{"compound": "Y2Sb", "space_group": "P4/nmm", "method": "r2SCAN", "E_f [eV/atom]": -1.0}
{"compound": "ZrTiPdIn", "space_group": "P4mm", "method": "PET-MAD-S 1.6 (machine-learned potential)", "E_f [eV/atom]": -0.4}
{"compound": "tetragonal Zr₄PdAu", "space_group": "No. 123", "method": "vdW-DF3-opt2", "remark": "doubtful: it includes the strain energy of another functional's geometry", "E_f [eV/atom]": -0.5}
{"compound": "monoclinic Sr₄Ir₂NiPtGa₈", "space_group": "No. 8", "method": "PBEsol", "E_f [eV/atom]": -0.6}
{"compound": "rhombohedral bismuth tribromide", "space_group": "No. 148", "method": "PET-OMAD-S+D3(BJ) (machine-learned potential)", "E_f [eV/atom]": -1.0, "experimental value": "BiBr3 (P21/c): formation enthalpy = -276 kJ/mol (at 298 K)"}
{"compound": "orthorhombic CoTeI", "space_group": "No. 59", "system": "two-dimensional (2D) nanosheet, 1-layer slab", "method": "GAM", "remark": "doubtful: it includes the strain energy of another functional's geometry", "E_f [eV/atom]": 0.1}
{"compound": "BaMnRuP2", "space_group": "I-4m2", "method": "SevenNet-l3i5 (machine-learned potential)", "E_f [eV/atom]": -0.8}
{"compound": "monoclinic Rh₂AsSb", "space_group": "No. 14", "method": "HSE06", "remark": "doubtful: it includes the strain energy of another functional's geometry", "E_f [eV/atom]": -0.7}
{"compound": "rhombohedral Sr₃In₃Sn₂GeH₃", "space_group": "No. 146", "method": "r2SCAN", "E_f [eV/atom]": -0.5}
{"compound": "tetragonal La₂Ta₄Si₃GeC₂", "space_group": "No. 107", "method": "r2SCAN", "E_f [eV/atom]": -0.7}
{"compound": "YZn2Al2", "space_group": "I4/mmm", "method": "PET-MAD-S 1.6 (machine-learned potential)", "E_f [eV/atom]": -0.5}
{"compound": "orthorhombic Sr₂Cu₂ScAlN₂", "space_group": "No. 74", "method": "SevenNet-0 (machine-learned potential)", "remark": "doubtful: it relaxed to a cell whose proportions differ from the given one's by over 8%", "E_f [eV/atom]": -0.5}
{"compound": "cubic Ta₃Nb₅", "space_group": "No. 229", "method": "r2SCAN+SOC", "E_f [eV/atom]": 0.0}
{"compound": "orthorhombic Ta₃VPt₈Ni₄", "space_group": "No. 23", "method": "N12", "remark": "doubtful: it includes the strain energy of another functional's geometry", "E_f [eV/atom]": -0.5}
{"compound": "monoclinic Y₃ScAl₄O₁₂", "space_group": "No. 6", "method": "HSE06", "E_f [eV/atom]": -3.5}
{"compound": "TiVS3", "space_group": "P21/m", "method": "WC", "remark": "doubtful: it includes the strain energy of another functional's geometry", "E_f [eV/atom]": -1.4}
{"compound": "cubic TaNb₃Ni₁₆Al₄", "space_group": "No. 215", "method": "PBEsol", "E_f [eV/atom]": -0.3}
{"compound": "tetragonal Mn₂FeGeN", "space_group": "No. 140", "method": "BEEF-vdW", "remark": "doubtful: a missing or small moment may come from starting with too little spin, or none", "E_f [eV/atom]": -0.1}
{"compound": "Nb6VPt", "space_group": "I4/mmm", "method": "PBEsol", "E_f [eV/atom]": -0.2}
{"compound": "In3AlAs4", "space_group": "Amm2", "method": "MS-PBEl", "E_f [eV/atom]": -0.3}
{"compound": "Ga2SiGeO6", "space_group": "P31m", "method": "PBEsol", "E_f [eV/atom]": -2.0}
{"compound": "monoclinic Rb₃Tl₃Cl₂Br₄", "space_group": "No. 8", "method": "r2SCAN", "E_f [eV/atom]": -1.6}
{"compound": "monoclinic In₃Se₄", "space_group": "No. 12", "method": "SCAN+rVV10", "remark": "doubtful: it includes the strain energy of another functional's geometry", "E_f [eV/atom]": -0.5}
{"compound": "rhombohedral RbLi₂BiCl₆", "space_group": "No. 148", "method": "MACE-MPA-0 (machine-learned potential)", "E_f [eV/atom]": -1.7}
{"compound": "orthorhombic Hf₂NiC", "space_group": "No. 63", "method": "PBEsol", "E_f [eV/atom]": -0.7}
{"compound": "Pt2S3Se", "space_group": "Cm", "method": "optB88-vdW", "remark": "doubtful: it includes the strain energy of another functional's geometry", "E_f [eV/atom]": -0.5}
{"compound": "Sc2ZnN", "space_group": "Cmcm", "method": "PBEsol", "E_f [eV/atom]": -1.2}
{"compound": "hexagonal Ti₄AgC₃", "space_group": "No. 194", "method": "LDA", "remark": "doubtful: it includes the strain energy of another functional's geometry", "E_f [eV/atom]": -0.7}
{"compound": "tetragonal Ti₂NbRu₃", "space_group": "No. 123", "method": "r2SCAN", "E_f [eV/atom]": -0.7}
{"compound": "trigonal Ge₃Si₂C", "space_group": "No. 156", "method": "r2SCAN", "E_f [eV/atom]": 0.4}
{"compound": "tetragonal Rb₃AuI₂", "space_group": "No. 139", "method": "HSE06", "E_f [eV/atom]": -1.2}
{"compound": "trigonal BaSrZn₂Sn₂", "space_group": "No. 164", "method": "HSE06", "remark": "doubtful: it includes the strain energy of another functional's geometry", "E_f [eV/atom]": -0.6}